Benchmark for Fe7(AsO4)6 (P-1)

Volume
- calculated, r²SCAN+U: 12.27 Å³/atom
- lab: 12.10 Å³/atom (293 K, diffraction)